Computed values

Q: What does HSE06 give for iridarsenite (iridium diarsenide)?
A: The calculated smallest direct band-gap energy Eg,dir is 1.58 eV and the calculated fundamental gap including spin–orbit effects is 1.30 eV.
As measured, it has an optical gap of 1.0 eV (300 K, direct, approximate).

Q: What does HSE06 give for Tl3AsO4 (thallous arsenate) (space group #173)?
A: The calculated smallest direct band-gap energy Eg,dir is 3.58 eV.

Q: What does HSE06 give for the magnesium zinc selenide MgZn2Se3 (space group #9)?
A: The calculated smallest direct band-gap energy Eg,dir is 2.84 eV and the calculated fundamental gap including spin–orbit effects is 2.71 eV.

Q: What does HSE06 give for AlSbO3 (space group #160)?
A: The calculated smallest direct band-gap energy Eg,dir is 4.19 eV.

Task: estimate the HSE06 result for CuHg2AlTe4 (space group I-42m).
Answer: calculated smallest direct band-gap energy Eg,dir 0.99 eV and calculated fundamental gap including spin–orbit effects 0.72 eV

Q: What does HSE06 give for Li4NCl (space group #166)?
A: The calculated smallest direct band-gap energy Eg,dir is 3.04 eV.

Q: What does HSE06 give for the magnesium cadmium zinc sulfide Mg2CdZn2S5 (space group #119)?
A: The calculated smallest direct band-gap energy Eg,dir is 3.36 eV, the calculated fundamental gap including spin–orbit effects is 3.33 eV, the crystal density is 3.40 g/cm3 and the signed distance to the hull of all other phases (positive above) is 20 meV per atom.

Task: estimate the HSE06 result for the strontium calcium tin oxide SrCa3Sn4O12 (space group #6).
Answer: calculated smallest direct band-gap energy Eg,dir 4.19 eV and calculated fundamental gap including spin–orbit effects 4.07 eV

Task: estimate the r2SCAN result for orthorhombic YbFO.
Answer: calculated smallest direct band-gap energy Eg,dir 0.18 eV
When it is measured, the optical gap is 2.1 eV (orthorhombic).

Q: What does HSE06 give for Li2GeOS2 (space group #36)?
A: The calculated smallest direct band-gap energy Eg,dir is 4.41 eV.

Q: What does HSE06 give for Dy2CuGe2O8 (space group Cm) (remark: 4f levels left out)?
A: The calculated smallest direct band-gap energy Eg,dir is 4.08 eV.

Q: What does HSE06 give for the cadmium zinc oxide Cd2ZnO3 (space group #36)?
A: The calculated smallest direct band-gap energy Eg,dir is 1.42 eV, the crystal density is 6.38 g/cm3 and the signed distance to the hull of all other phases (positive above) is 14 meV per atom.

Task: estimate the HSEsol result for La7Ga16ZrO36 (space group P1).
Answer: calculated smallest direct band-gap energy Eg,dir 1.79 eV, crystal density 6.07 g/cm3 and signed distance to the hull of all other phases (positive above) 83 meV per atom

Task: estimate the HSE06 result for double perovskite Sr2YSbO6.
Answer: calculated smallest direct band-gap energy Eg,dir 5.85 eV

Q: What does HSE06 give for InGeTe3 (space group #162)?
A: The calculated smallest direct band-gap energy Eg,dir is 1.12 eV and the calculated fundamental gap including spin–orbit effects is 0.54 eV.

Q: What does HSE06 give for the barium yttrium nickel oxide BaY2NiO5 (space group #71)?
A: The calculated smallest direct band-gap energy Eg,dir is 4.07 eV and the calculated fundamental gap including spin–orbit effects is 3.63 eV.
When it is measured, the band gap is 2.3 eV (photoemission and inverse photoemission).

Q: What does HSE06 give for the mercury cadmium sulfide HgCd4S5 (space group #160)?
A: The calculated smallest direct band-gap energy Eg,dir is 1.50 eV, the calculated fundamental gap including spin–orbit effects is 1.49 eV, the crystal density is 5.26 g/cm3 and the signed distance to the hull of all other phases (positive above) is 3 meV per atom.
Experimentally, HgCd4S5 (phase not stated) has a density of 5.492 g/cm³ (orthorhombic, X-ray density from lattice parameters).

Task: estimate the r2SCAN+U result for the scandium vanadium molybdenum oxide ScVMoO7 (space group #2).
Answer: calculated smallest direct band-gap energy Eg,dir 3.42 eV

Q: What does HSE06 give for the magnesium niobium nitride Mg2NbN3 (space group #14)?
A: The calculated smallest direct band-gap energy Eg,dir is 2.21 eV and the calculated fundamental gap including spin–orbit effects is 2.21 eV.

Q: What does HSE06 give for MgFe2O4 (space group Fd-3m)?
A: The calculated smallest direct band-gap energy Eg,dir is 3.21 eV, the crystal density is 4.41 g/cm3 and the signed distance to the hull of all other phases (positive above) is 42 meV per atom.
Measurements on MgFe2O4 (Fd-3m) find a density of 4.52 g/cm³ (spinel, given as specific gravity).

Q: What does HSE06 give for the yttrium hafnium oxide Y2HfO5 (space group #63)?
A: The calculated smallest direct band-gap energy Eg,dir is 5.96 eV, the calculated fundamental gap including spin–orbit effects is 5.82 eV, the crystal density is 5.87 g/cm3 and the signed distance to the hull of all other phases (positive above) is 30 meV per atom.

Q: What does HSE06 give for PrSbO4 (space group #14) (remark: 4f levels left out)?
A: The calculated smallest direct band-gap energy Eg,dir is 4.16 eV.

Q: What does HSE06+D3 give for BiAlSe3 (space group Ama2)?
A: The calculated smallest direct band-gap energy Eg,dir is 2.28 eV, the calculated fundamental gap including spin–orbit effects is 1.58 eV, the crystal density is 5.72 g/cm3 and the signed distance to the hull of all other phases (positive above) is 61 meV per atom.

Q: What does HSE06 give for Cu2MgSiS4 (space group #31)?
A: The calculated smallest direct band-gap energy Eg,dir is 3.11 eV.
Measurements on it find a band gap of 3.2 eV (orthorhombic).

Task: estimate the HSE06 result for BaV2O6 (barium metavanadate) (space group #21).
Answer: calculated smallest direct band-gap energy Eg,dir 4.41 eV

Q: What does HSE06 give for Mg5SeS4 (space group #139)?
A: The calculated smallest direct band-gap energy Eg,dir is 3.69 eV and the calculated fundamental gap including spin–orbit effects is 3.46 eV.

Task: estimate the HSE06 result for Bi2Si3O9 (space group #176).
Answer: calculated smallest direct band-gap energy Eg,dir 5.27 eV, calculated fundamental gap including spin–orbit effects 4.97 eV, crystal density 5.45 g/cm3 and signed distance to the hull of all other phases (positive above) 6 meV per atom

Q: What does HSE06 give for the magnesium zinc oxide Mg2ZnO3 (space group #164)?
A: The calculated smallest direct band-gap energy Eg,dir is 5.08 eV.

Q: What does HSE06 give for Zn2Si2As3P (space group #5)?
A: The calculated smallest direct band-gap energy Eg,dir is 1.79 eV and the calculated fundamental gap including spin–orbit effects is 1.74 eV.

Task: estimate the HSE06 result for Ag2ZnGeTe2S2 (space group #5).
Answer: calculated smallest direct band-gap energy Eg,dir 0.98 eV, calculated fundamental gap including spin–orbit effects 0.88 eV, crystal density 5.40 g/cm3 and signed distance to the hull of all other phases (positive above) 67 meV per atom

Q: What does HSE06 give for Ca2SiO4 (calcium orthosilicate) (space group #74)?
A: The calculated smallest direct band-gap energy Eg,dir is 5.64 eV.

Task: estimate the r2SCAN+U result for Rb2VO3 (space group Cmcm).
Answer: calculated smallest direct band-gap energy Eg,dir 1.95 eV